Na2Si2O5 (P21/c): calculated and measured properties

Density
- lab: 2.48 g/cm³ (natrosilite (β), measured specific gravity)
- lab: 2.567 g/cm³ (β, X-ray density, X-ray diffraction)
- calculated, r2SCAN meta-GGA: 2.59 g/cm³

Formation energy
- lab: -2473.6 kJ/mol, or -2.8486 eV/atom (formation enthalpy, monoclinic, 298 K)
- lab: -589.8 kcal/mol, or -2.842 eV/atom (formation enthalpy, β, 298 K, form stable up to 951 K)
- calculated, r2SCAN meta-GGA: -2.728 eV/atom

Volume
- lab: 12.80 Å³/atom (diffraction)
- calculated, r2SCAN meta-GGA: 12.95 Å³/atom